DFT results

We ran mBJ on rhombohedral LaAlO₃ (+3% equibiaxial strain in (11-20)) and found that its calculated band gap is 4.19 eV. Experimentally, unstrained LaAlO3 (R-3c) has a band gap of 5.6 eV (single crystal, optical measurement). When PbTi₂NbO₆ (R32) is calculated with DFT-r2SCAN, the calculated band gap is 0.00 eV. When Na₃SbS₄ (P-42₁c) (at a pressure of 3 GPa) is calculated with DFT (LDA), the calculated band gap is 1.69 eV. When LiAgNb2O6 (R3) (+3.6% biaxial strain in the (0001) plane, other dimensions held) is calculated with HSE06@PBE, the calculated band gap is 4.51 eV.